First-principles data

r2SCAN meta-GGA run on La2NbO5 (space group No. 87) finished: volume = 15.6 A^3/atom
r2SCAN meta-GGA run on ThTi6N2 (space group No. 113) finished: volume = 15.8 A^3/atom
r²SCAN+rVV10 run on Mg2Al2Se5 (space group No. 164) finished: volume = 23.1 A^3/atom
HSE06+D3 run on Cu5TeS4 (space group No. 164) finished: volume = 17.4 A^3/atom
r2SCAN meta-GGA run on V2InSn3 (space group No. 65) finished: volume = 21.8 A^3/atom
r2SCAN meta-GGA run on SrCa2O3 (space group P-3m1) finished: volume = 14.9 A^3/atom
r²SCAN+rVV10 run on Bi2Ni2S5 (space group No. 12) finished: volume = 20.1 A^3/atom
r²SCAN+U run on cobalt pyroarsenate (Co2As2O7) (space group No. 143) finished: volume = 14.0 A^3/atom [observed: Co2As2O7 (P-1): volume 11.81 Å³/atom (295 K, diffraction)]